{"compound": "Lu2Bi2AsCl", "space_group": "P3m1", "system": "at 1 GPa", "method": "PBE+D3(BJ)", "mean atomic volume [Å³ per atom]": 26.8}
{"compound": "RuWTi2O8", "space_group": "Cm", "method": "DFT-LDA", "mean atomic volume [Å³ per atom]": 11.8}
{"compound": "InGa3P4", "space_group": "Amm2, no. 38", "method": "DFT (PBE)", "mean atomic volume [Å³ per atom]": 22.2}
{"compound": "InGa3Sb4", "space_group": "P-43m, no. 215", "method": "DFT (PBE)", "mean atomic volume [Å³ per atom]": 31.5}
{"compound": "MgFeO3", "space_group": "R-3, no. 148", "system": "biaxial ε∥ = +3%, (0001) plane", "method": "DFT (PBE)", "mean atomic volume [Å³ per atom]": 10.1}
{"compound": "Si5Ge2CSn2", "space_group": "Imm2, no. 44", "system": "under 1.5 GPa pressure", "method": "DFT (PBEsol)", "mean atomic volume [Å³ per atom]": 20.4}
{"compound": "CaSrZr2O6", "space_group": "P4/mmm, no. 123", "method": "PET-OMAD-S (machine-learned potential)", "mean atomic volume [Å³ per atom]": 13.9}
{"compound": "hcp Mg", "method": "RPBE+D3", "mean atomic volume [Å³ per atom]": 23.4, "experimental value": "volume 23.79 Å³/atom (diffraction)"}